DFT results

RuRhCo$_2$ (space group Cmmm, #65), +1.6% (001) biaxial strain by PET-OMat-S (machine-learned potential) -> volume 12.6 Å³/atom
AgCrS$_2$ (space group R3m, #160), uniaxial strain ∥ [1$\bar{1}$00]: -0.75% by SevenNet-0 (machine-learned potential) -> energy relative to the unstrained cell 0.206 meV/atom, uniaxial stress, positive in tension -0.475 GPa
YInN$_2$ (space group P4/nmm, #129), uniaxial strain ∥ [110]: -0.8% by HSE06@PBE -> calculated band gap 1.69 eV
Fe$_2$RhNi (space group P4/mmm, #123), uniaxial strain ∥ [001]: -0.75% by PBE -> lattice constant a 3.029 Å, lattice constant c 10.92 Å, density 9.060 g/cm³, mean distance to the nearest neighbour 2.522 Å, shortest distance from Fe to its first shell of neighbours 2.471 Å, longest distance from Fe to its first shell of neighbours 2.607 Å
wurtzite InAs by PET-OMat-S (machine-learned potential) -> volume 29.7 Å³/atom; vs experiment: InAs (F-43m): volume = 27.79 Å³/atom (diffraction)
BiSbSe2Te (space group R3m), -2% uniaxial strain along [1-100] by PET-OMAD-S+D3(BJ) (machine-learned potential) -> energy relative to the unstrained cell 1.881 meV/atom, uniaxial stress, positive in tension -1.003 GPa
CoSe (space group P6$_3$/mmc, #194) by PBEsol -> calculated band gap 0.00 eV
GeC (space group P3m1, #156), -4.5% (0001) biaxial strain by GFN1-xTB (tight binding) -> volume 11.6 Å³/atom
AlB$_2$N$_3$ (space group Cmc2$_1$, #36), sheared by +2.4% between the [010] and [001] axes by HSE06+D3(BJ) -> calculated band gap 5.52 eV
Pd$_2$Ni$_6$Ge$_7$Si (space group Pm, #6), +1% equibiaxial strain in (001), other strain components zero by PBEsol -> density of states within about 0.4 eV of the Fermi level 0.308 states/eV per atom, energy relative to the unstrained cell 2.826 meV/atom, mean in-plane stress, positive in tension 3.480 GPa
SnSiO4 (space group Cmmm) by r2SCANh -> calculated smallest direct gap 3.415 eV
Sc$_2$GeTiO$_7$ (space group Cm, #8), using the Sc$_2$GeSiO$_7$ cell parameters by r2SCAN -> mean distance to the nearest neighbour 1.809 Å, mean distance from the Ti site to its 4 nearest neighbours 1.807 Å